Simulation summary

According to DFT (r2SCAN), Mg2Zn4S4TeSe [Cm] has a hole effective mass (harmonic mean over directions) of 0.346 m_e. At the PET-OMat-S (machine-learned potential) level, MoIr2Co [Ama2] shows a V/N of 13.8 A^3/atom. At the r²SCAN+D3(BJ)-ATM level, cubic Nb3Sn shows a V/N of 18.5 A^3/atom. In the lab, it shows a volume of 18.33 Å³/atom (diffraction). According to hybrid DFT (HSE06), the yttrium lutetium bismuth oxide YLuBiO2 [Cmmm] ((1+1) SL) has a computed band gap Eg of 0.00 eV. According to DFT (LDA), ordered PbSe0.5S0.5 [P4/nmm] ((2+2) SL) has a bulk modulus B of 60 GPa. At the HSE12 level, BaSrMgZnN [Pmm2] ((2+2) SL) shows an average DOS within approximately ±0.4 eV of the Fermi level of 0.514 states/eV per atom. According to DFT (r2SCAN), the palladium telluride Pd2Te [P63/mmc] has a single-crystal elastic constant C33 of 145.7 GPa, a single-crystal elastic constant C44 of 49.31 GPa, an isotropic Poisson ratio (VRH) of 0.392, an isotropic aggregate VP of 4.011 km/s, an isotropic aggregate VS of 1.688 km/s and a Debye temperature (elastic) of 211.1 K. According to DFT (r2SCAN), NaAgCu2Zr2S6 [C2/m] ((2+2) SL) has a ρ of 4.608 g/cm^3, a mean nearest-neighbor separation of 2.429 Å, a unit-cell parameter a of 12.62 Å, a unit-cell parameter b of 3.687 Å, a cell length c of 19.60 Å and a β (conventional cell) of 90.20 °.